When trigonal In3GaSe2S2 (P3m1, #156) (biaxial ε_∥ = +1.5%, (0001) plane) is calculated with PET-OMat-S+D3(BJ) (machine-learned potential), the mean atomic volume is 27.2 Å^3/atom.

We ran PBE+D3(BJ) on CuGaS2 (P4/mmm) (-0.8% uniaxial strain along [001]) and found that its electronic density of states near the Fermi level (within about 0.2 eV) is 0.370 states/eV per atom, its mean Fermi speed is 7.027 10⁵ m/s, its E_strained − E_unstrained is 0.557 meV/atom and its uniaxial stress σ (positive in tension) is -1.622 GPa.

We ran rev-vdW-DF2 on trigonal Pd4Au3Ag2Sn3 (P-3m1, #164) (biaxial ε_∥ = +1.2%, (11-20) plane) and found that its electronic density of states near the Fermi level (within about 0.4 eV) is 0.410 states/eV per atom.

Experiment gives ZnV2O6 (C2) at ambient pressure a volume of 11.07 Å³/atom (diffraction). We ran LDA on monoclinic ZnV2O6 (C2, #5) (at a pressure of 15 GPa) and found that its mean atomic volume is 9.5 Å^3/atom.